DFT results

tetragonal Bi1 K1 O6 Ti2 (P4mm) by r2SCAN meta-GGA => compression modulus 73 GPa
monoclinic C3 Mg2 Mn1 N6 (C2/m) by r2SCAN meta-GGA => compression modulus 105 GPa
Bi6TeO12 (P-1) by r2SCAN meta-GGA => compression modulus 38 GPa
YSb3Te7Se2 (C2221) by r2SCAN meta-GGA => compression modulus 21 GPa
α-gallium telluride by r²SCAN+rVV10 => compression modulus 24 GPa [observed: bulk modulus = 36.1 GPa (high-pressure diffraction)]
monoclinic Ag3 As4 Cs1 Hg2 Se10 Sn1 Te2 (C2) by r²SCAN+rVV10 => compression modulus 24 GPa
LiYCd2Te4 (P-3m1) by r²SCAN+rVV10 => compression modulus 36 GPa
rhombohedral Ca3 N1 (R-3c) by r2SCAN meta-GGA => compression modulus 27 GPa